r2SCAN run on HfGeO4 (space group P21212), neutral Ge-on-Hf antisite, 24-atom cell finished: mean radial displacement of the defect's first coordination shell (positive outward) = -0.117 angstrom, largest displacement magnitude among host-lattice atoms = 0.160 angstrom
r2SCAN run on NiPd5Sn8 (space group P1) finished: DOS within ~0.4 eV of EF = 0.381 states/eV per atom, mixing enthalpy with respect to C2/m Ni3Sn4 and C2/m Pd3Sn4 = 5.086 meV/atom
r2SCAN run on KO2Cl (space group Cmcm) finished: a-axis length = 6.149 angstrom, unit-cell parameter b = 6.330 angstrom, unit-cell edge length c = 7.337 angstrom; vs expt.: a = 6.145, b = 6.38, c = 7.375 Å (293 K, diffraction, on the paper's own axes)
r2SCAN run on Ca3PtGa3Sn2 (space group P-62m), (10-10) surface plane, 12.5-Å-thick slab finished: surface energy γ = 0.8 J/m²
r²SCAN+D3(BJ)-ATM run on Cu8In3Sn (space group P3m1), neutral In on the Cu site (In_Cu) (site 1 of 4), relative to the pure elements, supercell of 36 atoms finished: ΔEf = 1.0 eV
r2SCAN run on Hf4MoPd3 (space group P4/mmm), (110) surface plane, 4.6-Å-thick slab finished: surface energy γ = 1.8 J/m²
PET-MAD-S 1.6 (machine-learned potential) run on ZnCd4SeS4 (space group P1) finished: average volume per atom = 25 Å3/atom
HISS run on Co3Ni (space group P63/mmc), (10-10) surface, 8.5 Å film finished: calculated band-gap energy = 0.0 eV